First-principles data

Within GW (G0W0 from PBE), LiPN2 [I-42d] is found to have a calculated minimum direct band gap of 6.178 eV. Within EV93, Al3YN4 [I-42m, No. 121] (at the lattice parameters of YGa3N4) is found to have a mean clamped-ion dielectric constant of 5.468, a long-wavelength refractive index n∞ averaged over polarisation directions of 2.338 and a birefringence (ne − no) of 0.009. Within PET-OMat-S (machine-learned potential), HfCu6Ga [P4/mmm] is found to have an elastic tensor component C44 of 75.16 GPa, a νH of 0.355, a longitudinal acoustic velocity (polycrystalline average) of 4.319 km s⁻¹, a transverse sound velocity vt of the polycrystalline aggregate of 2.049 km s⁻¹ and a θD^el of 287.5 K. Within PBEsol, Ga2MgAs2O7 [R32, No. 155] (remark: without LO-TO splitting) is found to have a highest-frequency Γ mode without LO–TO splitting of 907 cm^-1. Within rVV10, MoNbS3Se [P3m1, No. 156] (uniaxially strained by +1.5% along [11-20]) is found to have a calculated band gap of 0.00 eV. Within evGW@r2SCAN, Na4BaSb2 [R-3m] is found to have a calculated band gap of 1.86 eV. AuTa5 [Cmmm, No. 65] was studied in MS-PBEl, where its volume per atom equals 17.5 A^3/atom. barium indate [I-42m, No. 121] was studied in r2SCAN+D4, where its E_f equals -2.29 eV per atom. TiOsIrAl [F-43m] was studied in RPA@r2SCAN, where its E_f equals -0.89 eV per atom. SrBaSe2O6 [R-3, No. 148] (+1.5% [1-100] uniaxial strain, lateral dimensions fixed) was studied in r2SCAN (remark: without LO-TO splitting), where its highest-frequency Γ mode without LO–TO splitting equals 790 cm^-1. Within HSE06, CuPt-ordered AlInP2 (uniaxially strained by -1% along [0001]) is found to have a calculated band gap of 2.10 eV. Experiment gives Al0.5In0.5P (alloy, F-43m) a smallest direct gap of 2.69 eV (film, 5 K). CdMgK2P2 [P-4m2, No. 115] (at the lattice parameters of K2MgCdAs2) was studied in HSE06, where its calculated minimum direct band gap equals 1.540 eV. Within PBEsol+D3, AlGa2P3 [C222, No. 21] is found to have a calculated band gap of 1.49 eV. Ga2IrSc [Cmcm, No. 63] was studied in r2SCAN, where its volume per atom equals 16.7 A^3/atom. Bi2Se2IBr [Pm] (+1.6% uniaxial strain along [001]) was studied in r2SCAN+D4, where its energy difference ΔE with respect to the unstrained lattice equals 0.836 meV atom⁻¹ and its stress along the uniaxial loading direction (positive for tension) equals 0.501 GPa. Within r2SCAN, InLiNa2Br2Cl4 [P1, No. 1] is found to have a lattice constant a of 6.714 angstrom, a cell length b of 6.732 angstrom, a cell parameter along the c axis of 7.681 angstrom, a crystallographic density Dx of 2.937 g/cm³, a mean nearest-neighbor separation of 2.596 angstrom and a minimum first-shell coordination distance d_min of Br of 2.636 angstrom.